Computed values

Task: estimate the HSE06 result for intermetallic Cd₅Cu (P3̄m1, #164).
Answer: calculated E_g 0.00 eV

Task: estimate the HSE06 result for calcium cadmium oxide (Ca₂CdO₃) (P3̄m1, #164).
Answer: calculated E_g 3.85 eV

Q: What does vdW-DF3-opt2 give for intermetallic Al₂ScZn (F4̄3m, #216) (lattice parameters set to Mg₂ScZn values)?
A: The calculated E_g is 0.00 eV.

Q: What does MN12-SX give for SrMgSF₂ (P4mm, #99)?
A: The calculated E_g is 4.06 eV.

Task: estimate the M06-HF result for Zn₂Cd₂Se₃Te (Pm, #6).
Answer: calculated E_g 6.29 eV

Q: What does r²SCAN+rVV10 give for intermetallic Sc₂AlGa (P4/mmm, #123) (lattice parameters set to Sc₂ZnGa values)?
A: The calculated E_g is 0.00 eV.

Q: What does HSE06 give for GaAlNP (R3m, #160)?
A: The calculated E_g is 0.00 eV.

Q: What does r²SCAN+D3(BJ)-ATM give for TiRhCu (C2/c) (+4.5% biaxial strain in the (010) plane)?
A: The calculated E_g is 0.00 eV.

Q: What does r²SCAN give for Rh₄As₄SeS₃ (Cm, #8)?
A: The calculated E_g is 0.16 eV.

Task: estimate the HLE16 result for monoclinic Cu₂GeS₃ (uniaxially strained by +1.6% along [001], zero transverse strain).
Answer: calculated E_g 0.73 eV
Experimentally, unstrained Cu2GeS3 (Cc) has a band gap of 1.59 eV (exciton photoluminescence).

Q: What does vdW-DF-C09 give for silver cadmium zirconium sulfide (Ag₂CdZrS₄) (I4̄2m, #121)?
A: The calculated E_g is 1.24 eV.

Task: estimate the PBEsol result for hafnium niobium tungsten carbide (HfNbWC₂) (R3m, #160).
Answer: calculated E_g 0.00 eV

Q: What does HSE06 give for palladium platinum silicide (PdPtSi₂) (Pmn2₁, #31)?
A: The calculated E_g is 0.00 eV.

Q: What does HSE06 give for aluminum silicide (Al₂Si) (P4/nmm, #129) (lattice parameters set to Mg₂Si values)?
A: The calculated E_g is 0.00 eV.

Q: What does WC give for silver aluminum oxide (AgAlO₂) (P6₃/mmc, #194)?
A: The calculated E_g is 1.49 eV.
As measured, AgAlO2 (Pna21) has a band gap of 2.95 eV (powder).

Task: estimate the PBEsol result for barium gold magnesium silicide (BaAuMg₂Si) (I4mm, #107) (lattice parameters set to BaAuIn₂Si values).
Answer: calculated E_g 0.00 eV

Q: What does HSE06+D3(BJ) give for WSSe (R3m, #160) (at 6 GPa)?
A: The calculated E_g is 1.14 eV.
When WSSe (R3m) is measured, the optical gap is 1.84 eV (film, 1 layer, photoluminescence band centre).

Q: What does HISS give for Tl2AgRhH6 (P-3m1)?
A: The calculated E_g is 2.59 eV.

Task: estimate the r²SCAN result for barium strontium ruthenium phosphide (BaSrRu₄P₄) (Cmmm, #65).
Answer: calculated E_g 0.00 eV

Task: estimate the HISS result for Zr2TaNbGe2 (Immm) (+3% biaxial strain in the (001) plane, other dimensions held).
Answer: calculated E_g 0.00 eV

Q: What does HSE06@PBE give for Al₃P₂As (I4̄m2, #119)?
A: The calculated E_g is 2.17 eV.

Task: estimate the HISS result for In2BiSbTe4 (P2/m).
Answer: calculated E_g 0.16 eV

Q: What does r²SCAN give for sodium gallium arsenide (NaGaAs) (C2/m, #12) ((001)-plane biaxial strain: -3%)?
A: The calculated E_g is 0.79 eV.

Q: What does r²SCAN give for CuAu-ordered InCuTe₂ (P4̄m2, #115)?
A: The calculated E_g is 0.31 eV.
When InCuTe2 (chalcopyrite, I-42d) is measured, the band gap is 0.95 eV (298 K).